formula	symmetry	system	functional	remark	result	lab value
AgHg₂GaSe₄	#121	-	r²SCAN	doubtful	directionally averaged lattice thermal conductivity κ_L at 300 K 0.421 W/(m K); phonon thermal conductivity κ_ph in the plane normal to c at 300 K 0.449 W/(m K); c-axis phonon thermal conductivity κ_ph at T = 300 K 0.366 W/(m K); average lattice thermal conductivity of the isotopically pure crystal at 300 K 0.423 W/(m K)	-
BaAu₃	#166	-	HSE	doubtful	average band velocity magnitude at E_F 8.490 10⁵ m/s	-
CuIn₃N₂S₂	#115	-	rev-vdW-DF2	-	calculated VBM–CBM gap 0.00 eV	-
ScTe	#187	-	GGA-PBEsol	-	elastic constant C13 48.18 GPa; elastic constant C33 166.6 GPa; elastic constant C44 63.90 GPa; isotropic Poisson ratio (VRH) 0.231; speed of sound (longitudinal, polycrystalline) 4.760 km s⁻¹; transverse elastic wave velocity in the polycrystal 2.814 km s⁻¹	-
PbC₂N₂S₂	#2	-	r2SCAN+rVV10	-	mean atomic volume 18.6 Å³/atom	PbC2N2S2 (C2/c): volume = 18.62 Å³/atom (diffraction)
Ga₂AlBAs₄	#121	-	r²SCAN	-	CBM effective mass 0.33 mₑ	-
Ni₂GeO₄	#227	biaxial ε_∥ = +2%, (001) plane	mTASK	-	highest spin moment of any atom 1.735 μ_B	unstrained Ni2GeO4 (spinel, Fd-3m): ordered moment = 2.2 μB (for Ni, neutron diffraction)
LiScAuGa	F-43m	-	GGA-PBEsol	-	compression modulus 100 GPa	-
ZnNbF₆	#149	-	MACE-MPA-0 (machine-learned potential)	without LO-TO splitting	ω_max(Γ) 551 cm^-1	-
CaCu₂Zn₂	#139	-	HSE	-	heat of formation -0.13 eV atom⁻¹	-
Mg₂Pd₃Ga	#164	-	OFR2	-	calculated VBM–CBM gap 0.00 eV	-
Ti₆N	#162	biaxial ε_∥ = +1.5%, (0001) plane	GGA-PBEsol	-	lowest ω_opt(Γ) (< 0 if imaginary) 160.1 cm^-1	-
Ta₂TiIr	#225	-	LDA	without LO-TO splitting	ω_max(Γ) 276 cm^-1	-
Au	#225	-	GGA-PBEsol	-	ρ(300 K) 2.4 uOhm cm	resistivity = 2.4 μΩ cm (300 K)
Pt₂AuZn₃	#123	under an applied pressure of 4.5 GPa	r²SCAN	-	lattice constant a 2.836 Å; unit cell dimension c 10.68 Å; density ρ 15.14 g/cc; average distance from each atom to its closest neighbor 2.654 Å; smallest first-neighbour distance of gold 2.770 Å; longest Au–neighbour distance in the first coordination sphere 2.836 Å	-
Sn₃GeSi₂	#44	-	LDA	-	transverse elastic wave velocity in the polycrystal 2.813 km s⁻¹; Debye temperature from elastic constants 312.2 K	-